Calculated properties

crystal & space group & system & method & atomic volume [Å3/atom] & measured \\
\hline
GaB₂N₂P & P3m1, no. 156 & - & MACE-MPA-0 (machine-learned potential) & 9.6 & - \\
HfZrC₂ & R-3m, no. 166 & +3% biaxial strain in the (0001) plane & PBE & 13.4 & - \\
HfTaO₄ & R-3m, no. 166 & -1% uniaxial strain along [0001] & PET-MAD-S 1.6 (machine-learned potential) & 10.4 & - \\
Sb & Pm-3m & - & PBEsol & 28.8 & volume = 31.55 Å³/atom (diffraction) \\